{"formula": "monoclinic In3NPAs(010) surface", "sg": "Cm", "case": "thickness t = 4.0 Å", "xc": "DFT-PBE", "ionization energy [eV]": 5.29}
{"formula": "zinc-blende Si0.5Ge0.5(110) surface", "case": "9.9 Å thick hydrogen-passivated film", "xc": "HSE06@PBE", "ionization energy [eV]": 4.91}
{"formula": "tetragonal ordered Mg0.2Cd0.8S0.8Te0.2(100) surface", "sg": "I-4m2", "case": "thickness t = 4.3 Å", "xc": "DFT-PBE", "ionization energy [eV]": 5.27}
{"formula": "hexagonal tungsten disulfide", "sg": "P63/mmc", "case": "freestanding sheet, 2-layer slab", "xc": "PBE+D3(BJ)", "ionization energy [eV]": 5.28, "experiment": "WS2 (R3m): ionisation energy 5.74 eV (film, 1 layer)"}
{"formula": "monoclinic CoAuC2Se2(010) surface", "sg": "Pc", "case": "thickness t = 5.6 Å", "xc": "DFT-PBE", "ionization energy [eV]": 4.56}
{"formula": "orthorhombic Cs3HF2(001) surface", "sg": "Immm", "case": "thickness t = 19.2 Å", "xc": "SCAN", "ionization energy [eV]": 3.00}
{"formula": "monoclinic ordered Cd0.5Mg0.5Cl2", "sg": "C2/m", "case": "freestanding sheet, 2-layer slab", "xc": "PBE+D3(BJ)", "ionization energy [eV]": 7.90}
{"formula": "monoclinic Hf2ZrS6", "sg": "C2/m", "case": "freestanding sheet, 2-layer slab", "xc": "PBE+rVV10L", "ionization energy [eV]": 6.35}